## Ag$_2$S (silver sulfide) (space group Cmcm, No. 63)
HSE06 hybrid DFT results
volume: 22.4 Å^3/atom
measured: Ag2S (P21/c): volume = 18.90 Å³/atom (diffraction)

## TmAg2AsSe4 (space group P2)
r2SCAN meta-GGA results
volume: 23.9 Å^3/atom

## NaBrF$_4$ (sodium tetrafluorobromate) (space group I4/mcm, No. 140)
r2SCAN meta-GGA results
volume: 14.2 Å^3/atom

## CaZnSi (space group I4$_1$md, No. 109)
r2SCAN meta-GGA results
volume: 21.1 Å^3/atom

## BaAg$_2$Te$_2$ (space group Pnma, No. 62)
r2SCAN meta-GGA results
volume: 30.4 Å^3/atom

## LiCaNb (space group P4/nmm, No. 129)
r2SCAN meta-GGA results
volume: 25.4 Å^3/atom

## In2P2O7 (space group P21/c)
r2SCAN meta-GGA results
volume: 14.7 Å^3/atom
measured: volume = 14.54 Å³/atom (diffraction)

## Li$_4$PdF$_2$ (space group I4/mmm, No. 139)
r2SCAN meta-GGA results
volume: 10.9 Å^3/atom

## Be(N$_3$)Cl (space group P1, No. 1), NSP calculation
r2SCAN+rVV10 results
volume: 14.8 Å^3/atom

## Mg2Ir5ZnB2 (space group P4/mbm)
r2SCAN meta-GGA results
volume: 12.9 Å^3/atom

## Sc2CBr2 (space group P-3m1)
r2SCAN+rVV10 results
volume: 19.9 Å^3/atom

## Sr2Mg7As6 (space group P2/m)
r2SCAN+rVV10 results
volume: 24.4 Å^3/atom

## ordered Cs$_{0.5}$Na$_{0.5}$Co$_2$As$_2$ (space group P4/mmm, No. 123)
r2SCAN meta-GGA results
volume: 19.1 Å^3/atom

## NaNbS$_2$ (space group R3m, No. 160)
r2SCAN+rVV10 results
volume: 17.6 Å^3/atom
measured: NaNbS2 (P63/mmc): volume = 17.81 Å³/atom (diffraction)

## AgBiCu$_2$Te$_4$ (space group I$\bar{4}$2m, No. 121)
r2SCAN meta-GGA results
volume: 30.3 Å^3/atom

## BiAlF$_6$ (space group R$\bar{3}$, No. 148)
r2SCAN+rVV10 results
volume: 13.2 Å^3/atom